Formula & Space group & Case & Functional & Result & experimental value \\
\hline
(010)-oriented orthorhombic Mg2ScSn3 surface & Cmmm & t_film = 21.4 Å & DFT-PBEsol & surface energy 0.56 J m-2 & - \\
alpha-Ga2O3 & R-3c & silicon substitutional on gallium (SiGa), substitution level 1/16 & DFT-PBEsol & substitution energy E_sub -0.26 eV & - \\
Ti4BN2 & Cmcm & neutral N vacancy, 42-atom cell & HSEsol & mean density of states in a window of roughly ±0.4 eV centred on E_F 0.329 states/eV per atom & - \\
rhombohedral BaCoSe2O8 & R-3 & neutral fluorine interstitial (F_i), 36-atom supercell & DD-RSH-CAM & calculated energy gap between occupied and unoccupied states 4.637 eV; cell spin magnetic moment 10 Bohr magnetons; maximum atom-resolved spin moment 3.514 Bohr magnetons & - \\
tetragonal Mg2RhAu & P4/mmm & zinc substitutional on gold (ZnAu), substitution level 1/8 & DFT-r2SCAN & lattice parameter a 3.237 Å; lattice constant c 6.072 Å; average distance from the impurity site to the 14 nearest atoms 2.954 Å; relative change in mean atomic volume -0.111 % & - \\
cubic Ti3In & Pm-3n & neutral titanium on the indium site (TiIn), 32-atom supercell & DFT-PBEsol & mean density of states in a window of roughly ±0.4 eV centred on E_F 1.364 states/eV per atom & - \\
monoclinic BaPt2P3 & P21/c & gold substitutional on platinum (AuPt) (site 2 of 3), substitution level 1/8 & DFT-r2SCAN & lattice parameter a 8.421 Å; b 5.805 Å; lattice constant c 11.72 Å; average distance from the impurity site to the 4 nearest atoms 2.480 Å; relative change in mean atomic volume 0.787 % & - \\
brownmillerite Ba2In2O5 & - & - & DD-PBE0 & calculated maximum gap around the Fermi energy 2.733 eV; calculated energy gap between occupied and unoccupied states 2.733 eV & optical gap = 2.94 eV (at an unstated temperature, by diffuse reflectance spectroscopy, on a polycrystal) \\